DFT results

crystal & space group & system & theory & remark & highest Γ-point phonon frequency [cm-1] & lab value \\
\hline
ZnCdGaIn3O8 & R3m & - & PBEsol & without LO-TO splitting & 634 & - \\
CdZnO$_2$ & P3m1 & +2.4% biaxial strain in the (0001) plane & PBE+D3(BJ) & without LO-TO splitting & 506 & - \\
FeRuTe4 & P2/m & +1% uniaxial strain along [010] & MACE-MPA-0 (machine-learned potential) & without LO-TO splitting & 239 & - \\
NaCl-type silver iodide & - & - & PBE+D3(BJ) & without LO-TO splitting & 70 & AgI (P63mc): highest zone-centre phonon = 112 cm⁻¹ (nanostructure, Raman scattering) \\